DFT results

According to revPBE0, In5Ga2P4As3 (Cm) has a calculated largest spacing between adjacent energy levels near the Fermi level of 1.324 eV and a calculated energy gap between occupied and unoccupied states of 1.324 eV.
At the DD-RSH-CAM level, Sb substituting for Ge in K3H2GeNO3 (P-1) (1 in 4) (remark: doubtful) shows a calculated largest spacing between adjacent energy levels near the Fermi level of 3.914 eV.
At the rVV10 level, a bismuth atom occupying a selenium lattice site (site 6 of 7) in W3MoSSe7 (Pm) (site fraction 1/14) (remark: doubtful: the moment doesn't fit the electron count, so bands are partly filled on this k-mesh) shows a calculated largest spacing between adjacent energy levels near the Fermi level of 0.727 eV and a calculated energy gap between occupied and unoccupied states of 0.000 eV.
At the HSE06 level, a magnesium atom occupying a cadmium lattice site in zinc-blende cadmium selenide (site fraction 1/16) shows a calculated largest spacing between adjacent energy levels near the Fermi level of 1.593 eV and a calculated energy gap between occupied and unoccupied states of 1.593 eV. Experiment gives undoped CdSe (zincblende, F-43m) a band gap of 1.67 eV.
According to r2SCAN, a boron atom occupying an arsenic lattice site (6-fold site) in As2Se3 (arsenic selenide) (C2/m) (site fraction 1/12) has a calculated largest spacing between adjacent energy levels near the Fermi level of 0.876 eV and a calculated energy gap between occupied and unoccupied states of 0.876 eV. Measurements on undoped As2Se3 (amorphous) find an optical gap of 1.73 eV (300 K, bulk glass).
At the N12 level, a neutral native tin interstitial in Cd6SnO8 (Fm-3m) (calculated in a cell of 30 atoms) shows a calculated largest spacing between adjacent energy levels near the Fermi level of 0.593 eV and a calculated energy gap between occupied and unoccupied states of 0.000 eV.
At the HSE06 level, GeI2 (germanium diiodide) (R-3m) shows a calculated largest spacing between adjacent energy levels near the Fermi level of 2.588 eV and a calculated energy gap between occupied and unoccupied states of 2.588 eV. In the lab, GeI2 (P-3m1) shows a band gap of 2.59 eV (optical measurement).
At the HSE06 level, a neutral vacant oxygen site (site 1 of 3) in Mn4SnO8 (C2/m) (calculated in a cell of 26 atoms) (remark: not the ground state) shows a calculated largest spacing between adjacent energy levels near the Fermi level of 2.117 eV, a calculated energy gap between occupied and unoccupied states of 2.117 eV, a cell spin magnetic moment of 32 μB and a highest spin moment of any atom of 3.538 μB.